Simulation summary

When MgKCl3 (space group #148) is calculated with HSE06, the atomic volume is 27.1 Å^3/atom.
We ran r2SCAN on Mg3Pb4S3Se4 (space group R3m) (+3.38% shear strain between [11-20] and [0001]) and found that its average nearest-neighbour interatomic distance is 2.807 Å, its shortest S–neighbor distance in the first coordination shell is 2.634 Å and its longest S–neighbour distance in the first coordination sphere is 3.069 Å.
When Zn2Si2PSb2As (space group #5) is calculated with HSE06, the shortest Si–neighbor distance in the first coordination shell is 2.291 Å and the longest Si–neighbour distance in the first coordination sphere is 2.551 Å.
When YScInN3 (space group #44) ([001] axis strained uniaxially by +1.5%) is calculated with PBEsol, the computed bandgap is 1.03 eV.
We ran HSE06+D3(BJ) on C54H58Si2 (space group P-1) and found that its computed E_g^dir is 1.135 eV.
Experiment gives unstrained CaGe2O5 (P-1) a volume of 11.35 Å³/atom (diffraction). We ran PET-MAD-S 1.6 (machine-learned potential) on CaGe2O5 (space group P-1) (+1% biaxial strain in the (010) plane) and found that its atomic volume is 11.5 Å^3/atom.
When SrAg2SeTe (space group #156) (biaxially strained by +1.5% in the (10-10) plane) is calculated with PBEsol, the atomic volume is 26.2 Å^3/atom.
When C12H11Cl3CoN6 (space group #2) (pressure: 2 GPa) is calculated with SCAN0, the magnetic moment is 0.09 μB/atom.
When Hf2TiPd2Ni2Sb4 (space group Pm) (at 16 GPa) is calculated with r2SCAN, the computed bandgap is 0.00 eV.
We ran PBEsol on NbCo3NiAg (space group #160) (pressure: 6 GPa) and found that its magnetic moment is 0.35 μB/atom.
We ran PET-OMat-S (machine-learned potential) on La4AsS3 (space group #166) and found that its isotropic shear modulus μ (Hill approximation) is 36.19 GPa, its Hill-averaged Young's modulus is 93.44 GPa, its C11 is 122.3 GPa, its C12 is 44.04 GPa, its C13 is 59.07 GPa and its C33 is 101.8 GPa.
When La3Ni2Sn7 (space group #65) ([010] axis strained uniaxially by -0.8%) is calculated with r2SCAN, the atomic volume is 24.7 Å^3/atom.
We ran r2SCAN on Al2Ti2O7 (space group #15) ([001] axis strained uniaxially by +0.75%) and found that its longest O–neighbour distance in the first coordination sphere is 1.963 Å and its strain averaged over the two transverse directions is -0.087 %.
When VMoS4 (space group C2/m) is calculated with LDA, the density of states within about 0.4 eV of the Fermi energy is 0.576 states/eV per atom.
When Ba2SOCl2 (space group #5) (cell parameters taken from Ca2SOCl2) is calculated with HSE12s, the computed bandgap is 3.40 eV.
When ZrCo2 (space group #227) is calculated with rev-vdW-DF2, the computed bandgap is 0.00 eV.
We ran r2SCAN on AgInSe2 (space group #166) ([11-20] axis strained uniaxially by +1%) (remark: doubtful: the cell may not be fully relaxed) and found that its average nearest-neighbour interatomic distance is 2.797 Å, its shortest In–neighbor distance in the first coordination shell is 2.773 Å and its longest In–neighbour distance in the first coordination sphere is 2.799 Å.
We ran PBEsol+D3(BJ) on LuSbO3 (space group #160) and found that its reciprocal of the direction-averaged inverse hole effective mass is 2.117 m_0, its isotropic shear modulus μ (Hill approximation) is 29.79 GPa, its Hill-averaged Young's modulus is 79.59 GPa, its frequency of the highest optical mode at Γ in the computed cell is 718.8 cm^-1, its Poisson's ratio (Voigt–Reuss–Hill average) is 0.336 and its speed of sound (longitudinal, polycrystalline) is 4.109 km/s.
We ran MS1 on Ruddlesden–Popper Ba3Hf2S7 (space group #139) (applied [110]–[001] shear of +2.4%) and found that its computed bandgap is 1.03 eV.
When SiBiS (space group C2/m) (on the lattice of GeBiS) is calculated with r2SCAN+rVV10, the computed bandgap is 0.00 eV.
We ran HSE06 on Sr2CaB2Se6 (space group #12) and found that its computed E_g^dir is 2.470 eV and its reciprocal of the direction-averaged inverse hole effective mass is 0.564 m_0.
We ran BEEF-vdW on Au3Sn (space group #225) (remark: without LO-TO splitting) and found that its highest Γ-point phonon frequency is 93 cm^-1.
Measurements on AuCu3 (Pm-3m) find a formation enthalpy of -0.074 eV/atom (320 K). When AuCu3 (space group #129) is calculated with r2SCAN, the ΔE_f is 0.01 eV/atom.
When C14H8Se2 (space group P21/c) (+2% biaxial strain in the (100) plane, other dimensions held) is calculated with GW (G0W0@r2SCAN), the computed bandgap is 4.26 eV.
We ran r2SCAN on Ag9Zn (space group #47) and found that its ρ_calc is 10.14 g/cc, its average nearest-neighbour interatomic distance is 2.852 Å and its avg. NN distance at the Zn site (12 neighbors) is 2.854 Å.
We ran MACE-MPA-0 (machine-learned potential) on MnIr2Zn (space group P4/mmm) (remark: not the ground state; without LO-TO splitting) and found that its highest Γ-point phonon frequency is 257 cm^-1.
Experiment gives NiF2 (rutile, P42/mnm) an ordered moment of 2 μB (for Ni). We ran PBEsol on pyrite-type NiF2 (noncollinear tetrahedral spin configuration) and found that its maximum local spin moment is 1.615 μB and its energy relative to the FM-initialized state is -42.54 meV per Ni atom.
We ran PBEsol+D3(BJ) on La4SeS3O4 (space group Cm) (at 4 GPa) and found that its computed bandgap is 1.11 eV.
We ran PBEsol on Cd2Hg2Te3S (space group #1) ([001] axis strained uniaxially by -3%) (remark: doubtful: it relaxed to a cell whose proportions differ from the given one's by over 8%) and found that its strain-induced change in total energy is 2.006 meV/atom and its stress along the uniaxial loading direction (positive for tension) is -0.629 GPa.
We ran PBEsol+DMFT on NiAuPd3Ga (space group #187) and found that its computed bandgap is 0.00 eV.
When Ta2Sn3S6Se4 (space group #156) (pressure: 1.5 GPa) is calculated with HSE06, the density of states within about 0.4 eV of the Fermi energy is 0.204 states/eV per atom.
We ran GLLB-SC on C14H12N2O4 (space group P-1) (at 6 GPa) (remark: doubtful) and found that its average electron effective mass is 3.72 m_0.